DFT results

1. In(OH)$_{3}$ (R$\bar{3}$, #148), based on the r2SCAN crystal structure: G0W0@r²SCAN theoretical min. direct gap 5.78 eV [experimental value: In(OH)3 (Im-3): band gap = 5.15 eV]
2. Sn$_{2}$P$_{2}$Se$_{6}$ (P2$_{1}$/c, #14), based on the r²SCAN-rVV10 crystal structure: hybrid DFT (HSE06) theoretical min. direct gap 1.88 eV [experimental value: band gap = 1.73 eV (single crystal)]
3. CsSmCdSe$_{3}$ (Cmcm, #63), based on the r²SCAN-rVV10 crystal structure: HISS (remark: 4f levels left out) theoretical min. direct gap 3.44 eV [experimental value: band gap = 2.47 eV (single crystal, (010) face)]
4. Cs$_{2}$CdGe$_{3}$S$_{8}$ (P2$_{1}$2$_{1}$2$_{1}$, #19): r²SCANh theoretical min. direct gap 3.49 eV [experimental value: band gap = 3.38 eV (orthorhombic)]
5. AlSb (F-43m): r²SCAN+D3 theoretical min. direct gap 2.15 eV [experimental value: smallest direct gap = 2.27 eV (300 K)]
6. zinc-blende AlP (F-43m), on the r2SCAN structure: an optimally tuned hybrid theoretical min. direct gap 4.44 eV [experimental value: smallest direct gap = 3.55 eV (300 K)]
7. Ce$_{3}$Ga$_{3}$Ge$_{2}$O$_{10}$S$_{3}$ (P$\bar{6}$2c, #190): PBE+D3 theoretical min. direct gap 0.08 eV
8. SrBi$_{2}$Nb$_{2}$O$_{9}$ (Cmc2$_{1}$, #36): DFT (PBE) theoretical min. direct gap 2.60 eV [experimental value: band gap = 3.43 eV (orthorhombic)]
9. orthorhombic I (Cmce, #64): r²SCANh theoretical min. direct gap 1.95 eV [experimental value: band gap = 1.3 eV]
10. Gd(NO$_{3}$)(OH)$_{2}$ (P2$_{1}$, #4), based on the r²SCAN-rVV10 crystal structure: r²SCAN0 theoretical min. direct gap 6.71 eV
11. cubic sodium bromate (NaBrO3) (P213): r²SCANh theoretical min. direct gap 6.19 eV
12. HgF (I4/mmm, #139): hybrid DFT (HSE06) theoretical min. direct gap 3.89 eV
13. rock-salt VO (Fm$\bar{3}$m, #225): r²SCAN0 theoretical min. direct gap 5.10 eV
14. Ga$_{2}$SnGeS$_{6}$ (Fdd2, #43): hybrid DFT (HSE06) theoretical min. direct gap 2.11 eV
15. Ni$_{3}$TeO$_{6}$ (R3, #146): DFT (r2SCAN) theoretical min. direct gap 1.78 eV [experimental value: band gap = 2.6 eV (single crystal, optical transmittance)]
16. P-phase NaNbO$_{3}$ (Pbcm, #57), based on the r2SCAN crystal structure: HLE17 theoretical min. direct gap 2.61 eV [experimental value: smallest direct gap = 4.45 eV (295 K, spectroscopic ellipsometry)]